Calculated properties

Within DFT-PBE, GeSi2C3 in P63mc (-1.6% biaxial strain in the (11-20) plane) is found to have a computed Eg (direct) of 3.210 eV.
MgCa2TeO6 in Fm-3m was studied in DFT-PBE, where its ΔEf equals -2.23 eV atom⁻¹.
Within DFT-PBE, rock-salt NaF in Fm-3m is found to have a ρ of 2.692 g cm⁻³, a ⟨dNN⟩ of 2.348 Å, a length of lattice vector a of 4.696 Å and a ⟨dNN⟩ (Na site, 6-fold coordination) of 2.348 Å. Experimentally, it has a density of 2.79 g/cm³ (villiaumite, cubic) and a = 4.62 Å (cubic).
Within rSCAN, NbW₂TiO₈ in Pmmm, orthorhombic is found to have a computed energy band gap of 0.00 eV.
Within DFT-PBEsol, AuSn2 in Fm-3m (on the lattice of AuAl2) is found to have a ⟨dNN⟩ of 2.603 Å and a ⟨dNN⟩ (Sn site, 4-fold coordination) of 2.603 Å.
Within DFT-PBEsol, SiGe in P63mc (-4.5% biaxial strain in the (0001) plane) (remark: doubtful: differences from other cells or methods may come from unequal k-meshes, smearings or other settings; without LO-TO splitting) is found to have a top zone-centre optical mode of 522 cm^-1. In the lab, Si0.5Ge0.5 (diamond-type random alloy, Fd-3m) shows a highest zone-centre phonon of 490 cm⁻¹ (film, 300 K, Raman scattering).
SrCo2P4 in Fddd was studied in DFT-PBE, where its total magnetic moment per atom equals 0.00 μB/atom.
Within DFT-r2SCAN, LaH2F in P6/mmm (-3% uniaxial strain along [11-20], other dimensions held) is found to have a static dielectric constant κ of 14.3.
Within DFT-PBEsol, Pt₂Si (diplatinum silicide) in P6₃/mmc, hexagonal (at 16 GPa) (remark: doubtful) is found to have a first-shell Pt bond distance (max.) of 2.799 Å.
Within r2SCAN+D4, a free-standing 2D crystal of ordered AlSe₀.₅S₀.₅ (remark: doubtful) is found to have a me* of 0.54 m0.
Within mBJ, ordered InP₀.₃₇₅As₀.₆₂₅ in Pm, monoclinic (Pm order with 54% unlike pairs) is found to have a computed Eg (direct) of 0.865 eV.
Within DFT (LDA), Co₂PdSi₆ in P3̄m1, trigonal (-4.5% biaxial strain in the (10-10) plane, other dimensions held) is found to have a ⟨dNN⟩ of 2.211 Å, a minimum distance from Pd to its nearest neighbors of 2.348 Å and a first-shell Pd bond distance (max.) of 2.478 Å.